PBE run on HfTaSe2Te2, sheet, +4% uniaxial strain along a shortest lattice vector, other dimensions held finished: electronic density of states near the Fermi level (within about 0.2 eV) = 0.480 states/eV per atom
PBEsol run on L12 AlNi3, +2.4% uniaxial strain parallel to [001] finished: electronic density of states near the Fermi level (within about 0.2 eV) = 0.924 states/eV per atom, ⟨v_F⟩ = 2.353 10⁵ m/s, spin polarisation near the Fermi level = -37.90 %, largest single-site spin moment (m_max) = 0.232 μB, energy difference ΔE with respect to the unstrained lattice = 2.753 meV/atom, axial stress under uniaxial loading (tensile positive) = 3.462 GPa [expt.: unstrained AlNi3 (cubic Cu3Au type (L1_2), Pm-3m): ordered moment 0.075 μB (for Ni, magnetisation)]
PBE run on rock salt LaS (space group Fm-3m, no. 225) finished: electronic density of states near the Fermi level (within about 0.2 eV) = 0.588 states/eV per atom, ⟨v_F⟩ = 6.781 10⁵ m/s
PBE run on Ni6BSi2 (space group P-62m, no. 189) finished: electronic density of states near the Fermi level (within about 0.2 eV) = 0.449 states/eV per atom
rev-vdW-DF2 run on Ru2FeSn (space group Fm-3m) finished: electronic density of states near the Fermi level (within about 0.2 eV) = 0.607 states/eV per atom, ⟨v_F⟩ = 3.569 10⁵ m/s, spin polarisation near the Fermi level = 52.46 %, Voigt–Reuss–Hill shear modulus = 91.01 GPa, VRH-averaged elastic modulus E = 239.0 GPa, single-crystal elastic constant C11 = 305.4 GPa
LDA run on PdPtSi2 (space group Pmn21, no. 31), +2% equibiaxial strain in (010) finished: electronic density of states near the Fermi level (within about 0.2 eV) = 0.268 states/eV per atom, energy difference ΔE with respect to the unstrained lattice = 11.24 meV/atom, mean in-plane normal stress in the tension-positive convention = 6.042 GPa
TPSS run on TaVWN3 (space group Amm2) finished: electronic density of states near the Fermi level (within about 0.2 eV) = 0.422 states/eV per atom
LDA run on PtPdS2 (space group R3m, no. 160) finished: electronic density of states near the Fermi level (within about 0.2 eV) = 0.523 states/eV per atom, ⟨v_F⟩ = 6.117 10⁵ m/s
PBEsol run on CrMo2N3 (space group P-3m1, no. 164), under 1.5 GPa finished: electronic density of states near the Fermi level (within about 0.2 eV) = 0.658 states/eV per atom, spin polarisation near the Fermi level = 35.67 %, largest single-site spin moment (m_max) = 2.481 μB
PW91 run on NbZrO4 (space group P4/mmm, no. 123) finished: electronic density of states near the Fermi level (within about 0.2 eV) = 0.726 states/eV per atom
PBEsol run on SnSb (space group P4/mmm, no. 123), under uniaxial strain of +1.5% in the [110] direction, other dimensions fixed finished: electronic density of states near the Fermi level (within about 0.2 eV) = 0.582 states/eV per atom
r2SCAN run on CsCl-type ZnZr finished: electronic density of states near the Fermi level (within about 0.2 eV) = 0.232 states/eV per atom, ⟨v_F⟩ = 3.509 10⁵ m/s
PBEsol run on IrWO5 (space group Amm2), -2% uniaxial strain along [010] finished: electronic density of states near the Fermi level (within about 0.2 eV) = 0.238 states/eV per atom, energy difference ΔE with respect to the unstrained lattice = 6.758 meV/atom, axial stress under uniaxial loading (tensile positive) = -8.504 GPa
PBE run on FeInO3 (space group R3c, no. 161), spin polarization neglected finished: electronic density of states near the Fermi level (within about 0.2 eV) = 1.195 states/eV per atom
LAK run on Ti2Hf2Si3Ge (space group Pm, no. 6) finished: electronic density of states near the Fermi level (within about 0.2 eV) = 0.290 states/eV per atom
PBEsol run on Zr2V2WRe (space group C2/m), +4.5% shear strain between [010] and [100] finished: electronic density of states near the Fermi level (within about 0.2 eV) = 0.789 states/eV per atom, energy difference ΔE with respect to the unstrained lattice = 7.486 meV/atom, shear stress τ = 3.226 GPa